Calculated properties

compound; symmetry; theory; theoretical Eg [eV]; experimental value
cubic ordered Cd0.25Zn0.75S; P-43m; DD-r²SCANH with spin-orbit coupling; 3.46; Cd0.25Zn0.75S (alloy, P63mc): band gap 3.2 eV (film, optical absorption)
Zn8Ti7NbF48; R-3; r²SCAN0; 2.77; -
trigonal GeAs4Se7; P-3m1; HSE; 0.55; -
cubic Bi3ScO6 (bismuth scandium oxide); Ia-3; HSE; 3.26; -
AlC3NS2Cl5; P-1; GW (G0W0@r²SCAN); 2.25; -
monoclinic SrCa3Hf4O12 (strontium calcium hafnium oxide); Pm; HSE; 6.08; -
monoclinic Ti15Sn8GeO48; C2; r²SCANh; 3.34; -
Li2MoO4; R-3; HSE; 5.95; -
orthorhombic Sr-Cu-Ag compound Sr3CuAg2; Cmcm; r²SCAN+rVV10; 0.00; -
orthorhombic Na7Sr8Mn8CuH48; Imm2; HSE; 2.55; -
orthorhombic LaCu5Si3 (lanthanum copper silicide); Cmcm; GGA-PBEsol; 0.00; -
MgSnP2; I-42d; evGW0; 2.38; -